First-principles data

RhAu (space group P4/mmm, No. 123) | r²SCAN | average volume per atom 15.8 A^3/atom
Zr₂MoMg (space group P4/mmm, No. 123) | SevenNet-l3i5 (machine-learned potential) (remark: doubtful: it relaxed to a cell whose proportions differ from the given one's by over 8%) | average volume per atom 20.8 A^3/atom
NaScO₂ (space group P6₃/mmc, No. 194) | SCAN | average volume per atom 11.7 A^3/atom [experiment: NaScO2 (R-3m): volume = 11.77 Å³/atom (diffraction)]
W₂GaC (space group P6₃/mmc, No. 194) | LDA | average volume per atom 12.9 A^3/atom
3R-WS₂, P = 1.5 GPa | MACE-MPA-0+D3(BJ) (machine-learned potential) | average volume per atom 17.1 A^3/atom [experiment: WS2 (R3m) at ambient pressure: volume = 17.74 Å³/atom (diffraction)]
GaAlBP₃ (space group P3m1, No. 156) | GGA-PBEsol | average volume per atom 17.3 A^3/atom
Ti₂AlC (space group R3m, No. 160) | GGA-PBEsol | average volume per atom 13.6 A^3/atom
CdSnGe2As4 (space group I-4) | GGA-PBEsol | average volume per atom 26.3 A^3/atom
WO₂ (space group Fm3̄m, No. 225), ε_biax = -1% in the (001) plane | GGA-PBEsol | average volume per atom 9.7 A^3/atom [experiment: unstrained WO2 (P21/c): volume = 11.09 Å³/atom (diffraction)]
ZrPtSn (space group F-43m) | GGA-PBEsol | average volume per atom 21.1 A^3/atom
CaScPt₂Zn (space group I4̄m2, No. 119) | GGA-PBEsol | average volume per atom 19.7 A^3/atom
NiPtAg₂O₄ (space group P2/m, No. 10), +3% [010] uniaxial strain | HSE | average volume per atom 13.1 A^3/atom
Cs₂TaNbO₆ (space group Amm2, No. 38) | MACE-MPA-0+D3(BJ) (machine-learned potential) | average volume per atom 16.0 A^3/atom
ordered Mo₀.₇₅W₀.₂₅N (space group P6̄m2, No. 187), -1.6% [112̄0] uniaxial strain | GGA-PBEsol | average volume per atom 9.9 A^3/atom
SrAg₂GeS₂Se₂ (space group C2, No. 5) | HSE | average volume per atom 24.5 A^3/atom
CsAcSeTe (space group R3m, No. 160) | GGA-PBEsol | average volume per atom 40.7 A^3/atom